| crystal | space group | case | theory | remark | electron affinity [eV] | measured |
|---|---|---|---|---|---|---|
| HgZn₂S₂Se (100) surface | Imm2 | 5.9 Å thick film | HSE06@PBE | - | 3.76 | - |
| TiO2-II | Pbcn | (100) surface, 6.8 Å film | HSEsol | - | 4.88 | TiO2 (rutile, P42/mnm): electron affinity = 4 eV (single crystal, vacuum-reduced n-type, derived using Au work function 4.9 eV, Au Schottky barrier height) |
| GaP (110) surface | - | 9.7 Å thick film | r²SCAN | - | 4.29 | electron affinity = 3.74 eV ((110) face, photoemission ionisation energy less the band gap) |
| ordered Mg₀.₇₅Zn₀.₂₅O (100) surface | I4/mmm | 10.7 Å thick film | revPBE | - | 2.24 | - |
| MgO (001) surface | - | 8.4 Å thick film | PBEsol | - | 1.65 | MgO (Fm-3m): electron affinity = 1 eV |
| SnGe₅ (110) surface | C2/m | H-terminated 7.9 Å slab | LDA | - | 3.75 | - |
| Sn3SeTe2 | C2/m | (010) surface, 13.1 Å film | TPSS | - | 3.86 | - |
| BiSbSeTe2 | R3m | sheet, 1 layer | PBE+D3(BJ) | doubtful | 4.17 | - |
| CsCrS2 | R-3m | (11-20) surface, 7.3 Å film | PBE | - | 2.52 | - |
| Si (110) surface | - | H-terminated 7.7 Å slab | SCAN | - | 3.48 | - |
| AlSb (110) surface | - | 17.4 Å thick film | r2SCAN+rVV10 | - | 4.24 | electron affinity = 3.6 eV (single crystal, (110) face, 300 K) |
| ordered Sc₀.₅In₀.₅N (112̄0) surface | R3̄m | 8.1 Å thick film | PBEsol | - | 3.91 | - |
| SrTe | - | slab model of the (001) surface, ~13 Å thick, outermost Sr replaced by Ba | PW91 | - | 2.12 | - |
| alpha-SnO | P4/nmm | 2D slab, 1 ML | LDA | - | 2.49 | SnO (P4/nmm): electron affinity = 3.8 eV (printed film about 4 nm thick, UPS) |
| LaYV₂O₈ (100) surface | I4̄m2 | 10.9 Å thick film | PBEsol | - | 4.31 | - |
| HfTiO4 | C2/m | (100) surface, 5.1 Å film | PBEsol | - | 3.25 | - |
| YTaO₄ (100) surface | I4̄m2 | 4.0 Å thick film | revPBE | - | 2.30 | - |
| orthorhombic SnSe | Pnma | 2D slab, number of layers: 4 | LAK | - | 3.30 | SnSe (orthorhombic (GeS-type, Pnma)): electron affinity = 4.03 eV ((100) face, photoemission plus optical absorption) |
| Sb₂Te₃ | Pnma | 2D slab, number of layers: 2 | PBEsol+D3 | - | 3.94 | - |
| ordered W₀.₅Mo₀.₅O₃ | Pmn2₁ | 2D slab, 1 ML | HSE06@PBE | doubtful | 7.18 | - |
| antifluorite K₂PtCl₆ (110) surface | - | 10.3 Å thick film | BLYP | - | 4.69 | - |
| NaO₃Cl (001) surface | P2₁/m | 6.2 Å thick film | revTPSS | - | 1.09 | - |
| ordered Na₀.₅K₀.₅Cl (112̄0) surface | R3̄m | 8.5 Å thick film | PBE | - | 1.70 | - |
| ordered ZnS₀.₅Se₀.₅ (112̄0) surface | R3m | 7.8 Å thick film | HSE06@PBE | - | 3.31 | - |
| cuprite Cu₂O (111) surface | - | 4.9 Å thick film | PBE+D3 | - | 4.41 | Cu2O (Pn-3m): electron affinity = 3.1 eV (approximate value) |
| Ca2SbBr | P-6m2 | (11-20) surface, 7.9 Å film | SCAN | - | 2.54 | - |
| Na4H3F | P4/mmm | (110) surface, 4.7 Å film | PBE | - | 0.78 | - |
| CuGaSTe (112̄0) surface | R3m | 4.0 Å thick film | AM05 | - | 3.43 | - |
| SrPbPI | R3m | 2D slab, 1 ML | LDA | doubtful | 5.23 | - |
| Li₃Al₂GaO₆ (101̄0) surface | P31m | 4.6 Å thick film | PW91 | - | 3.87 | - |
| ordered In₀.₅Ga₀.₅N (010) surface | Cm | 6.8 Å thick film | PBE | - | 4.65 | - |
| ordered Ga₀.₄Al₀.₆As₀.₂Sb₀.₈ (100) surface | Imm2 | 6.5 Å thick film | PBE | - | 4.73 | - |